Calculated properties

When Bi2RuVO6 (P4/mmm) (at 8 GPa) is calculated with SevenNet-l3i5 (machine-learned potential), the volume is 11.9 Å^3/atom. In the lab, AlAg (R-3m) shows a volume of 17.18 Å³/atom (diffraction). We ran MACE-MPA-0 (machine-learned potential) on AlAg (Pm-3m) and found that its volume is 16.9 Å^3/atom. We ran PET-OMAD-S (machine-learned potential) on GeO8TiZr2 (Cm, #8) (ε_biax = +1% in the (100) plane) and found that its volume is 13.2 Å^3/atom. When the tungsten molybdenum silicide W2MoSi6 (C222, #21) is calculated with PBEsol, the volume is 13.3 Å^3/atom.